Simulation summary

zincblende cadmium telluride by RPBE -> mean atomic volume 37.4 A^3/atom; vs measured: volume = 34.01 Å³/atom (diffraction)
Ag2CuAl (P3m1) by PET-OMat-S (machine-learned potential) -> mean atomic volume 15.8 A^3/atom
rocksalt hafnium monocarbide by GGA-PBEsol -> mean atomic volume 12.2 A^3/atom
AgAl (P6₃/mmc, hexagonal) by GGA-PBEsol -> mean atomic volume 16.2 A^3/atom; vs measured: AgAl (R-3m): volume = 17.18 Å³/atom (diffraction)
Pb₂ZnSTe₂ (P3̄m1, trigonal) by LDA -> mean atomic volume 26.1 A^3/atom
copper gallium disulfide (R3̄m, rhombohedral) by r²SCAN -> mean atomic volume 19.2 A^3/atom; vs measured: CuGaS2 (I-42d): volume = 18.72 Å³/atom (diffraction)
AuIn₂Sn (P6̄m2, hexagonal) by MACE-MPA-0 (machine-learned potential) -> mean atomic volume 25.1 A^3/atom
rock-salt LaSb (Fm-3m), -2% biaxial strain in the (001) plane by LDA -> mean atomic volume 31.8 A^3/atom; vs measured: unstrained LaSb (Fm-3m): volume = 33.93 Å³/atom (diffraction)